- YSc2N3 (P-3m1), C substituting for N (site 3 of 3), 16.7% C: hybrid DFT (HSE06) theoretical highest occupied to lowest unoccupied eigenvalue gap 0.000 eV
- Sn3SiC4 (P3m1): PET-OMat-S (machine-learned potential) highest phonon frequency at q = 0 for the cell used in the calculation 1076 cm^-1
- HfNI, neutral hafnium vacancy defect in a sheet, 24-atom simulation cell, biaxially strained in-plane by -2%: DFT (PBEsol) (remark: doubtful) WF 5.6 eV
- ordered TiSe0.5S0.5 (No. 44), (100) slab, d_slab = 9.9 Å: rVV10 (remark: doubtful: it includes the strain energy of another functional's geometry) specific surface energy 1.6 J m⁻²
- zirconium titanium vanadium nitride (Zr2Ti2VN5) (No. 71): PET-OMat-S (machine-learned potential) (remark: not the ground state) volume 11 Å^3/atom
- InAlGa10P10As2 (No. 1): DFT (PBE) (remark: doubtful: it includes the strain energy of another functional's geometry) ΔHf -0.2 eV per atom
- alpha-As2Te3 (No. 12), freestanding sheet, 1 layer thick: r2SCAN+D3(BJ) theoretical minimum vertical band gap 0.929 eV [experiment: bulk As2Te3 (alpha, monoclinic, C2/m): band gap = 0.46 eV]
- WMoS3Te, Ta substituting for W in a sheet, 25% Ta: TPSS (remark: doubtful) theoretical largest Eg near the Fermi energy 1.265 eV
- ordered Ga0.125Al0.875N (No. 8): DFT (r2SCAN) theoretical largest Eg near the Fermi energy 4.618 eV, theoretical highest occupied to lowest unoccupied eigenvalue gap 4.618 eV
- gallium arsenide (GaAs), (110) slab, d_slab = 8.1 Å: DFT (PBE) nearest-neighbor distance averaged over all atoms 2.471 angstrom, slab thickness between the outermost nuclei 6.615 angstrom, minimum distance between any two atoms 2.457 angstrom
- 6R-CaSi2 (No. 166), (11-20) slab, d_slab = 9.7 Å: DFT (PBE) WF 3.6 eV
- ordered Ta0.5Nb0.5N (No. 25), substitutional carbon impurity at the nitrogen site (next to 4 Nb and 2 Ta), 25% C-doped: DFT (PBE) near-Fermi-level density of states (DOS, window half-width ≈ 0.4 eV) 0.330 states/eV per atom
- Cu2BaB2O6 (No. 140): SCAN (remark: not the ground state) largest local magnetic moment (spin contribution) 0.654 Bohr magnetons
- ScTaC2 (R-3m), (11-20) surface, 9.6 Å film: DFT (PBE) near-Fermi-level density of states (DOS, window half-width ≈ 0.2 eV) 0.268 states/eV per atom
- barium strontium palladium arsenide (BaSrPd4As4) (No. 12), substitutional zinc impurity at the arsenic site (site 1 of 2), 1/12 substitution: SevenNet-0 (machine-learned potential) substitutional energy 0.1 eV
- ordered Sc0.6Al0.4N (No. 12), substitutional silicon impurity at the nitrogen site (next to 4 Al and 2 Sc), 1/15 substitution: SevenNet-l3i5 (machine-learned potential) substitutional energy 5.6 eV
- magnesium cadmium zinc oxide (MgCdZn2O4) (No. 156), substitutional fluorine impurity at the oxygen site (next to 4 Zn), 1/16 substitution: WC (remark: doubtful: it includes the strain energy of another functional's geometry) substitutional energy -0.2 eV
- YScAlN3 (P3m1), (11-20) surface, 6.3 Å film: DFT (PBEsol) E_vac − E_CBM 2.1 eV
- B6P (R-3m): DFT (PBE) unit-cell edge length a 5.993 angstrom, unit cell dimension c 11.85 angstrom, density 2.590 g cm⁻³, nearest-neighbor distance averaged over all atoms 1.769 angstrom, minimum distance between any two atoms 1.740 angstrom [experiment: a = 5.989, c = 11.859 Å (powder X-ray diffraction), density = 2.6 g/cm³ (crystal or theoretical maximum density)]
- TeSe5 (P1), neutral Se vacancy (site 2 of 5), 30-atom cell, Te-rich: DFT (PBEsol) formation energy E_f 0.9 eV
- nickel silicide (NiSi) (No. 59), (010) slab, d_slab = 11.5 Å: DFT (PBEsol) near-Fermi-level density of states (DOS, window half-width ≈ 0.2 eV) 0.353 states/eV per atom
- hafnium titanium niobium nitride (HfTiNbN3) (No. 44): PET-OMat-S (machine-learned potential) (remark: without LO-TO splitting) maximum zone-center phonon frequency (no LO-TO splitting) 589 cm^-1
- hexagonal CdS, (11-20) slab, d_slab = 8.2 Å: Stillinger-Weber (force field) specific surface energy 0.9 J m⁻²
- tantalum tungsten sulfide (TaWS4) (No. 187), neutral sulfur vacancy defect (next to 3 W), supercell size: 24 atoms: optB88-vdW near-Fermi-level density of states (DOS, window half-width ≈ 0.4 eV) 0.419 states/eV per atom
- magnesium cadmium zinc oxide (Mg2CdZnO4) (No. 160): LAK direction-averaged hole mass mh (harmonic mean) 1.238 m_0
- rhodium iridium oxide (RhIr3O8) (No. 65), neutral iridium vacancy defect (site 2 of 2), supercell size: 24 atoms: DFT (LDA) near-Fermi-level density of states (DOS, window half-width ≈ 0.4 eV) 0.534 states/eV per atom
- GeSiCSn (P3m1), (11-20) surface, 3.7 Å film: PBE+D3(BJ) E_vac − E_CBM 3.9 eV
- CsNC (Amm2): DFT (r2SCAN) theoretical minimum vertical band gap 5.690 eV
- Janus SnSSe (P3m1), sheet, 3 layers: PBE+D3(BJ) energy of cleavage 0.4 J m⁻²
- Na-Cd-Pb compound Na2CdPb (No. 216), (110) slab, d_slab = 8.0 Å: DFT (PBEsol) (remark: doubtful: it includes the strain energy of another functional's geometry) specific surface energy 0.4 J m⁻²
- Fe, (111) film, about 8 Å thick, with Ag for the outermost Fe: DFT (PBE) total magnetic moment per atom 2.0 μ_B/atom
- Fe-Co-Ni compound Fe3Co10Ni (No. 156), substitutional chromium impurity at the iron site (site 2 of 3), 11.1% Cr-doped: DFT (PBEsol) (remark: doubtful) unit-cell edge length a 2.457 angstrom, unit cell dimension c 28.06 angstrom, average distance from the impurity site to the 12 nearest atoms 2.448 angstrom, per-atom volume change ΔV/V0 -0.286 %